Computed values

1. ZrSn2HfO8 in I-4, No. 82: PBEsol calculated band gap 2.90 eV
2. HfZr2NbSe8 in R3m, at 4 GPa: PBE calculated band gap 0.00 eV
3. SbVTe4 in P-6m2: PBE+D3(BJ) calculated band gap 0.00 eV
4. Ba2YInSe5 in Cmc21, No. 36, +1% biaxial strain in the (001) plane: LDA calculated band gap 1.03 eV [experimental value: unstrained Ba2YInSe5 (Cmc21): band gap 2.31 eV (powder, diffuse reflectance)]